Crystal & Symmetry & System & Functional & Result & experiment \\
\hline
molybdenum & - & -1.6% biaxial strain parallel to (110) & r2SCAN meta-GGA & V/N 15.3 A^3/atom & unstrained Mo (Im-3m): volume 15.57 Å³/atom (diffraction) \\
NScZr & P-6m2, hexagonal & - & HSE06 hybrid DFT & density of states N(E) averaged over approximately E$_{F}$ ± 0.2 eV 0.219 states/eV per atom & - \\